{"compound": "BaFe2C2", "space_group": "I4/mmm", "system": "-3% biaxial strain in the (001) plane", "method": "SOGGA", "volume per atom [A^3/atom]": 12.9}
{"compound": "Nb10CoRh", "space_group": "C2/m, No. 12", "method": "HSE", "volume per atom [A^3/atom]": 16.7}
{"compound": "GeBi2Te4", "space_group": "R-3m, No. 166", "method": "r2SCAN+rVV10", "volume per atom [A^3/atom]": 32.5, "measured": "volume 29.61 Å³/atom (diffraction)"}
{"compound": "NiB (nickel monoboride)", "space_group": "Cmcm, No. 63", "method": "HSE03", "volume per atom [A^3/atom]": 7.8, "measured": "volume 8.02 Å³/atom (diffraction)"}
{"compound": "MoP", "space_group": "P-6m2", "method": "r2SCAN+SOC", "volume per atom [A^3/atom]": 14.4, "measured": "volume 14.35 Å³/atom (diffraction)"}
{"compound": "LaEuPo2", "space_group": "P4/mmm, No. 123", "method": "PBEsol+U", "volume per atom [A^3/atom]": 35.5}
{"compound": "KSe", "space_group": "Immm", "method": "r²SCAN", "volume per atom [A^3/atom]": 37.0}
{"compound": "Ru2N", "space_group": "P63/mmc, No. 194", "method": "PET-OMat-S (machine-learned potential)", "volume per atom [A^3/atom]": 11.2}